ordered SrTe0.6S0.2Se0.2 (Cm, No. 8); PBEsol; longitudinal speed of sound in a polycrystal: 3.932 km/s; transverse speed of sound in a polycrystal: 2.299 km/s; elastic Debye temperature: 237.2 K
Pd5Pt (Cmmm, No. 65); HSE06; formation energy: -0.01 eV/atom
IrLiSe2 (R-3m, No. 166); PBEsol; electron effective mass: 0.32 m_e
ordered PbS0.5Se0.5 (I41/amd, No. 141), P = 2 GPa; HSE03; volume: 27.1 Å³/atom
C5P4 (R3c, No. 161); r2SCAN+D3(BJ); calculated band gap: 2.83 eV
ordered SnSe1.75S0.25 (Cm, No. 8); rVV10 (remark: doubtful: the gap is so narrow that the bands may be crossed or inverted); calculated band gap: 0.09 eV
RuMn2C6N6 (P-31m, No. 162); r2SCAN (remark: not the ground state; without LO-TO splitting); highest zone-center phonon: 2146 cm-1
PbNi2O4 (Fd-3m, No. 227); HSE12 (remark: without LO-TO splitting); highest zone-center phonon: 669 cm-1
Ta2ZnO6 (P42/mnm, No. 136); r2SCAN; hole mass (harmonic mean over directions): 1.888 m_e
ZrRb2F4Cl2 (C2/m, No. 12); DD-RSH-CAM; calculated band gap: 9.53 eV
SiC (C2/m), -1.2% uniaxial strain along [100]; GFN1-xTB (tight binding); volume: 11.5 Å³/atom [experiment: unstrained SiC (27-layer polytype, R3m): volume 10.34 Å³/atom (diffraction)]
NaClF (I4/mmm); TPSS; formation energy: -1.74 eV/atom
Sn3PO4F3 (R3, No. 146); r2SCAN; calculated band gap: 4.30 eV [experiment: band gap 4.31 eV (powder, 295 K, diffuse reflectance)]
HfBa2Se4 (I4/mmm, No. 139); PET-OMAD-S+D3(BJ) (machine-learned potential); lowest optical phonon at the zone centre (negative if imaginary): 36.16 cm⁻¹
ordered Cd0.5Hg0.5Se0.5Te0.5 (Pm, No. 6); PBEsol; formation energy: -0.31 eV/atom
Nb5Ta (Cmmm, No. 65); r2SCAN (remark: without LO-TO splitting); highest zone-center phonon: 184 cm-1